DFT results

In experiments on GaSe (P63mc), the band gap is 3.5 eV (film, 1 layer, 77 K, scanning tunnelling spectroscopy). A freestanding sheet of δ-gallium selenide in P6₃mc (4L) was studied in GLLB-SC, where its calculated minimum direct energy gap equals 2.131 eV.
Within PBEsol, a tin-on-arsenic substitution (site 1 of 5) in Ga₂Al₄PAs₅ in Cm (1 of 15 replaced) is found to have a calculated maximum gap around the Fermi energy of 0.510 eV and a calculated electronic gap between occupied and empty levels of 0.000 eV.